[r²SCAN] Ti2CrNaO6 in No. 12: ρ = 3.49 g/cc, energy above the lowest-energy combination of other phases = 53 meV per atom, cohesive energy (E_coh) = 5.97 eV per atom
[r²SCAN] Ga3Zr2Hf2 in No. 191: ρ = 9.48 g/cc, energy above the lowest-energy combination of other phases = 61 meV per atom, cohesive energy (E_coh) = 5.21 eV per atom, N(EF) = 0.28 per eV per atom
[GGA-PBE] FeCoB in Ima2: volume per atom = 8.9 Å³ per atom
[r2SCAN+rVV10] SrTlBr3 in No. 63: formation energy per atom = -1.82 eV per atom
[r²SCAN] NiBa2Rb4Cs3 in No. 12: volume per atom = 85.3 Å³ per atom
[GGA-PBE] WMgO4 in No. 44: ρ = 2.46 g/cc, energy above the lowest-energy combination of other phases = 38 meV per atom, cohesive energy (E_coh) = 6.14 eV per atom [experiment: WMgO4 (P2/c): density = 6.89 g/cm³]
[HSEsol] CsSb2 in No. 12: net magnetic moment μ = 0.00 μB per atom
[HSE] ReNaO4 in No. 141: volume per atom = 16.0 Å³ per atom
[r²SCAN] VMo2C2 in C2/m: volume per atom = 11.1 Å³ per atom
[HSE] Li3VO4 in I-42m: calculated band-gap energy = 5.74 eV [experiment: Li3VO4 (Pmn21): optical gap = 3.87 eV (single crystal, UV-visible transmission edge)]
[r2SCAN+U] V2Ag2F15 in No. 12: volume per atom = 16.2 Å³ per atom
[r²SCAN] BeCaSiO4 in No. 173: net magnetic moment μ = 0.00 μB per atom
[GGA-PBE] Pb2Rh9Pu3B4 in No. 191: largest atom-resolved magnetic moment = 5.36 μB, saturation magnetisation μ_0M_s = 0.65 T, absolute spin polarisation at the Fermi level = 81 %, energy advantage of parallel spin alignment over the best alternative arrangement = 35 meV per magnetic atom
[r²SCAN] RuScMg2O6 in No. 146: ρ = 4.49 g/cc, cohesive energy (E_coh) = 5.61 eV per atom
[r²SCAN] FeLaSi in No. 129: shear modulus μ = 31 GPa, modulus of elasticity = 80 GPa
[r2SCAN+U] Co4OCl6 in F-43m: calculated Eg (direct) = 3.05 eV
[r²SCAN] PbCa2S3 in No. 164: formation energy per atom = -1.85 eV per atom
[r2SCAN+rVV10] CsH2AsO4 in Fdd2: volume per atom = 15.5 Å³ per atom [experiment: volume = 15.72 Å³/atom (diffraction)]
[HSE] orthorhombic Cu2BaS2: calculated Eg (direct) = 2.07 eV [experiment: band gap = 2.3 eV (α)]
[GGA-PBE] PuNi3-type Ni3Y: shear modulus μ = 53 GPa, modulus of elasticity = 141 GPa
[HSE] Hg2OI in C2/c: calculated Eg (direct) = 1.79 eV
[r²SCAN] Cu5Ni2O7 in P-1: formation energy per atom = -0.84 eV per atom
[r²SCAN] Ti2HfO in No. 65: formation energy per atom = -1.55 eV per atom
[r²SCAN] B2O3 in I4122: volume per atom = 81.9 Å³ per atom [experiment: B2O3 (P3121): volume = 9.05 Å³/atom (diffraction)]